formula; space group; functional; result; measured
ordered ScSe0.25S0.75 (201); Cmmm; r2SCAN+rVV10; E_vac − E_F 2.78 eV; -
Zn6Ag6Mg; R-3; r²SCAN; E_f -0.03 eV/atom; -
LiYI4; P2/c; r²SCAN; E_f -1.52 eV/atom; -
perovskite ScGdO3; -; HSE06, on the structure from r2SCAN, of the electrons alone, at long wavelengths; "optical birefringence 0.049; n 2.051"; ScGdO3 (Pnma): refractive index = 2.17 (film, ellipsometry at 400 nm)